[HSE06 hybrid DFT] ScRhNiHg [F-43m]: lowest zone-centre optic mode frequency (negative when imaginary) = 138.6 cm⁻¹
[r2SCAN meta-GGA] V2MoO8 [Cmm2], +1% biaxial strain in the (001) plane: average volume per atom = 13.2 Å^3/atom; vs measured: unstrained V2MoO8 (Cmm2): volume = 13.18 Å³/atom (diffraction)
[rSCAN] NiTiAl2 [P3m1]: E_form = -0.17 eV per atom
[GGA-PBEsol] ZrTi3Fe2Al6 [R3m]: theoretical density = 4.667 g/cm3, average nearest-neighbor distance = 2.608 Å, cell length a = 5.102 Å, c = 24.08 Å, mean bond length at the Zr site for 16-fold coordination = 3.003 Å, mean bond length at the Ti site for 16-fold coordination = 2.983 Å
[r2SCAN meta-GGA] Sn2OFI [Cmme]: E_form = -1.44 eV per atom
[GGA-PBEsol] Li2ZnCl2Br2 [Cmmm]: incompressibility = 27 GPa
[GGA-PBEsol] LaYO2Te [I4mm]: average volume per atom = 20.1 Å^3/atom
[r2SCAN meta-GGA] ScPdP [F-43m]: hole effective mass (harmonic mean over directions) = 0.216 mₑ
[MACE-MPA-0 (machine-learned potential)] Y6C3Se2S [C2/m], at 1.5 GPa: average volume per atom = 19.6 Å^3/atom
[HSE06 hybrid DFT] ScCo3B [Pm-3m] (remark: doubtful): single-crystal elastic constant C11 = 291.3 GPa, single-crystal elastic constant C12 = 46.86 GPa, single-crystal elastic constant C44 = -206.6 GPa
[WC] CaBaSe2 [R-3m]: calculated minimum direct band gap = 2.337 eV
[PET-OMAD-S (machine-learned potential)] Ba2RuH6 [Fm-3m]: incompressibility = 42 GPa
[r2SCAN+D3(BJ)-ATM] Ag2ZnO4 [I41/a], on the lattice of Ag2CdO4: calculated minimum direct band gap = 1.223 eV
[optB88-vdW] Na2Ga2Se3Te [C2]: hole effective mass (harmonic mean over directions) = 0.451 mₑ
[DFT-LDA] NaCdAs [P-6m2]: E_form = -0.24 eV per atom
[r2SCAN+D3(BJ)] MgLa2 [P4/mmm]: average volume per atom = 32.6 Å^3/atom